{"compound": "SrMgPO4F", "space_group": "C2/c", "method": "HSE06", "volume [Å³/atom]": 12.3}
{"compound": "ordered Sn0.2Ge0.8Se0.8Te0.2", "space_group": "No. 160", "system": "under biaxial strain of -1.5% in the (0001) plane", "method": "LDA", "remark": "doubtful: it relaxed to a cell whose proportions differ from the given one's by over 8%", "volume [Å³/atom]": 22.9}
{"compound": "Ag2Cu3", "space_group": "No. 166", "method": "LDA", "volume [Å³/atom]": 14.0}
{"compound": "Ag2GeHgS4", "space_group": "No. 121", "method": "PBEsol", "volume [Å³/atom]": 22.4}
{"compound": "AgAsKRb", "space_group": "No. 11", "method": "PBEsol+D3", "volume [Å³/atom]": 29.5}
{"compound": "Si5Sn", "space_group": "No. 119", "method": "r²SCAN", "volume [Å³/atom]": 22.3}
{"compound": "AgBa2P", "space_group": "No. 160", "method": "PBEsol", "volume [Å³/atom]": 36.4}
{"compound": "InAl3P4", "space_group": "Amm2", "method": "vdW-DF3-opt2", "volume [Å³/atom]": 21.8}
{"compound": "GaSn2", "space_group": "No. 12", "method": "PBEsol", "volume [Å³/atom]": 23.8}
{"compound": "chalcopyrite LiInTe2", "space_group": "I-42d", "method": "r²SCAN", "volume [Å³/atom]": 33.4}
{"compound": "CsIO6Pd", "space_group": "No. 149", "method": "HSE06", "volume [Å³/atom]": 17.5}
{"compound": "AgInSe2", "space_group": "R-3m", "system": "-0.75% uniaxial strain along [1-100]", "method": "LDA", "volume [Å³/atom]": 21.2, "observed": "unstrained AgInSe2 (I-42d): volume = 27.27 Å³/atom (diffraction)"}